Calculated properties

Within DFT (r2SCAN), RuIr2Co [I-4m2] is found to have a N(E) within ~0.4 eV of E$_F$ of 1.183 states/eV per atom.
The point defect In$_\text{Mg}$ (site 3 of 3) in Mg$_2$ZrPt$_3$ [P$\bar{3}$m1] (1 in 12) was studied in DFT-PBEsol, where its N(E) within ~0.4 eV of E$_F$ equals 0.486 states/eV per atom.
A (11$\bar{2}$0)-oriented surface of Ge$_3$C [R$\bar{3}$m] (9.1 Å film) was studied in BEEF-vdW, where its N(E) within ~0.2 eV of E$_F$ equals 0.337 states/eV per atom.
The neutral point defect Vac$_\text{Ba}$ (14-fold site) in Ba$_3$In$_5$ [P6$_3$/mmc] (32-atom cell) was studied in hybrid DFT (HSE06), where its N(E) within ~0.4 eV of E$_F$ equals 0.455 states/eV per atom.
The neutral point defect Vac$_\text{Sc}$ in MgScRh$_4$ [F$\bar{4}$3m] (24-atom cell, from the pure elements) was studied in DFT-PBEsol, where its formation energy equals 4.8 eV.
Within r²SCAN+D3(BJ), the neutral point defect Vac$_\text{Nb}$ (site 1 of 6) in Nb$_6$WC$_2$N$_5$ [P1] (28-atom cell, from the pure elements) (remark: doubtful: it includes the strain energy of another functional's geometry) is found to have a formation energy of 4.3 eV.
Within DFT (r2SCAN), the neutral point defect Vac$_\text{In}$ (site 1 of 2) in Co$_3$Ni$_3$In$_2$ [Amm2] (32-atom cell, from the pure elements) is found to have a formation energy of 2.3 eV.
Within HISS+SOC, SrMgHfPt2 [I-4m2] is found to have a N(E) within ~0.2 eV of E$_F$ of 0.448 states/eV per atom.
Within DSH, the neutral point defect Te$_\text{S}$ (site 2 of 3) in Pb$_2$Cd$_2$S$_3$Te [Pm] (32-atom cell) is found to have a computed widest band gap in the vicinity of the Fermi level of 1.754 eV and a computed electronic gap between occupied and empty levels of 1.754 eV.
The point defect Cl$_\text{S}$ (next to 2 Pt and 1 Zr) in ZrPt$_3$S$_3$Se$_5$ [Pm] (1 in 6) was studied in DFT (r2SCAN) (remark: doubtful: it includes the strain energy of another functional's geometry), where its energy of substitution equals 0.0 eV.
Ga$_7$P$_4$AsSb$_2$ [Cm] was studied in DFT (r2SCAN), where its cell length a equals 17.43 Å, its cell length b equals 4.013 Å and its c-axis lattice parameter equals 9.841 Å.
The (001) surface of stishovite (SiO2) [P42/mnm] (9.4 Å film) was studied in HSEsol (remark: doubtful: it includes the strain energy of another functional's geometry), where its surface energy γ equals 3.2 J/m². Experimentally, SiO2 (amorphous) has a mean surface energy of 0.259 J/m² (296 K, heat of solution).
HfZr5Sn2Ge [Amm2] was studied in DFT-PBEsol, where its E$_f$ equals -0.7 eV/atom.
A (11$\bar{2}$0)-oriented surface of YSiO [R$\bar{3}$m] (5.6 Å film) was studied in hybrid DFT (HSE06), where its computed bandgap energy equals 0.2 eV.
Within optB88-vdW, the point defect S$_\text{Se}$ (site 2 of 4) in Hf$_2$ZrSnSe$_8$ [P2/m] (1 in 16) is found to have a N(E) within ~0.4 eV of E$_F$ of 0.198 states/eV per atom.
Within PET-OMat-S (machine-learned potential), the (101) surface of Ti3FeRh2 [P4/mmm] (8.4 Å film) is found to have a surface energy γ of 2.2 J/m².
A (001)-oriented surface of CaCuBi [P4/nmm] (13.8 Å film) was studied in HSE12s (remark: doubtful: it includes the strain energy of another functional's geometry), where its surface energy γ equals 0.4 J/m².
A sheet of MnTeMoO$_6$ [P2$_1$2$_1$2] (2 layers) was studied in DFT (r2SCAN) (remark: not the ground state), where its electron affinity (EA) equals 4.9 eV.
Y$_2$AuCuSi$_2$ [P$\bar{6}$m2] was studied in r²SCAN+SOC (remark: doubtful: it includes the strain energy of another functional's geometry), where its E$_f$ equals -0.8 eV/atom.
Within TM, ScIrAl$_2$ [Cmcm] is found to have a computed bandgap energy of 0.0 eV.
Ba$_2$IrZn$_6$ [P$\bar{3}$m1] was studied in DFT-PBEsol, where its computed bandgap energy equals 0.0 eV.
Within hybrid DFT (HSE06), the point defect Au$_\text{Rh}$ in Ru$_2$RhAl$_3$ [P4/mmm] (1 in 4) is found to have an energy of substitution of 1.1 eV.
The (010) surface of Ga3NP2 [Imm2] (21.9 Å film) was studied in DFT (r2SCAN), where its computed smallest direct gap equals 0.712 eV.
NbAu$_2$ [Cmmm] was studied in BEEF-vdW, where its atomic volume equals 18 Å³ per atom. Experiment gives NbAu2 (P6/mmm) a volume of 16.89 Å³/atom (diffraction).